Simulation summary

| formula | space group | measured | theory | volume per atom [Å3/atom] |
|---|---|---|---|---|
| TiRhAl2 | R-3m | - | PET-OMat-S (machine-learned potential) | 15 |
| willemite-II Si3N4 | I-43d | Si3N4 (P63/m): volume = 10.39 Å³/atom (150 K, diffraction) | AM05 | 10 |